Simulation summary

We ran r²SCAN+rVV10 on Ca3BiAs (#59) (remark: without LO-TO splitting) and found that its highest Γ-point phonon frequency is 256 1/cm. As measured, YMnO3 (Pnma) has a highest zone-centre phonon of 617.3 cm⁻¹ (powder, polarized micro-Raman at room temperature). We ran r²SCAN+U on paraelectric hexagonal YMnO3 (P63/mmc) (remark: without LO-TO splitting) and found that its highest Γ-point phonon frequency is 774 1/cm. We ran r²SCAN on monoclinic Pt3Si (remark: without LO-TO splitting) and found that its highest Γ-point phonon frequency is 380 1/cm. When NdSbTe (#129) is calculated with r²SCAN+rVV10 (remark: has imaginary modes; without LO-TO splitting), the highest Γ-point phonon frequency is 141 1/cm.